Co2Pt2Ni (Imm2), -0.75% biaxial strain in the (001) plane by r²SCAN -> net magnetic moment 1.06 μB per atom
VFe2C (Pna21) by BEEF-vdW -> net magnetic moment 0.41 μB per atom
Co10CuPd (P-6m2) by r²SCAN -> net magnetic moment 1.50 μB per atom
TaWCo3Cu (R3m) by GGA-PBEsol -> net magnetic moment 0.08 μB per atom
MnSn2 (I4/mmm) by GGA-PBEsol (remark: not the ground state) -> net magnetic moment 1.12 μB per atom
CuCr2S4 (I41/amd), +2% (001) biaxial strain, out-of-plane dimension fixed by optB88-vdW -> net magnetic moment 0.72 μB per atom [expt.: unstrained CuCr2S4 (spinel, Fd-3m): saturation moment per atom 0.71 μB (approximate value)]
Fe4CoNi3 (P4/mmm) by AM05 -> net magnetic moment 1.69 μB per atom
KRuBi2O6 (R3), -3.6% biaxial strain parallel to (0001) by HSE -> net magnetic moment 0.30 μB per atom
Sr2CaCoS6 (P21/c), lattice parameters set to Sr2CaIrS6 values by r²SCAN+rVV10 -> net magnetic moment 0.10 μB per atom
MoReSe4 (P-6m2) by LAK -> net magnetic moment 0.17 μB per atom
Zr2CrMnCo2 (Cmcm), -3% biaxial strain parallel to (100) by HSE (remark: doubtful: it relaxed to a cell whose proportions differ from the given one's by over 8%) -> net magnetic moment 1.39 μB per atom
FeCoNi3 (Imm2) by r²SCAN -> net magnetic moment 1.37 μB per atom
V3WFe2 (P4/mmm) by TM (remark: doubtful) -> net magnetic moment 0.21 μB per atom
Mn8C (Fm-3m) by HSE -> net magnetic moment 3.67 μB per atom
MnCo2Sn (Fm-3m), under uniaxial strain of +2% in the [110] direction by HSE -> net magnetic moment 1.54 μB per atom [expt.: unstrained MnCo2Sn (Fm-3m): saturation moment per atom 1.27 μB (saturation magnetisation)]
BaLaFeBiO6 (Cm) by HSE12s -> net magnetic moment 0.40 μB per atom
Co2Mg3 (P-3m1) by PBEsol+SOC -> net magnetic moment 0.38 μB per atom
FeNiCu2 (I-4m2) by PBEsol+SOC -> net magnetic moment 0.85 μB per atom
CdMn3Se2Te2 (R3m), external pressure of 1 GPa by GGA-PBEsol (remark: not the ground state) -> net magnetic moment 1.82 μB per atom
MoNb3CrN5 (Imm2) by GGA-PBEsol -> net magnetic moment 0.25 μB per atom
hexagonal Laves phase Mn2Co3Ge (P63/mmc) by HSE -> net magnetic moment 2.24 μB per atom
MnGeSb2O8 (Cmmm) by r²SCAN+rVV10 (remark: not the ground state) -> net magnetic moment 0.41 μB per atom
MoVTe4 (P-3m1), +2% biaxial strain in the (0001) plane by DFT-LDA -> net magnetic moment 0.11 μB per atom
Ta4RhFe3 (P4/mmm) by r²SCAN -> net magnetic moment 0.52 μB per atom
RbLiIrCl6 (P312) by MVS -> net magnetic moment 0.11 μB per atom
C20H12N4NiS8 (P-1), external pressure of 2 GPa by DFT-LDA -> net magnetic moment 0.00 μB per atom
KCrF6 (R-3), spins up-up-down by HISS -> net magnetic moment 0.04 μB per atom
Na2OsCl6 (R-3), -1.5% (0001) biaxial strain, out-of-plane dimension fixed by rVV10 -> net magnetic moment 0.22 μB per atom
CsMnCl3 (Pm-3m), -3% biaxial strain parallel to (001) by HSE -> net magnetic moment 0.00 μB per atom
Cu3Fe7Ni2Pd2 (P4mm) by HSE -> net magnetic moment 1.69 μB per atom
Ti3VSe3Te5 (P3m1) by DFT-LDA -> net magnetic moment 0.06 μB per atom
Fe2Pt3Pd2 (C2/m), spiral order, spins rotating in 120° steps by AM05 -> net magnetic moment 0.00 μB per atom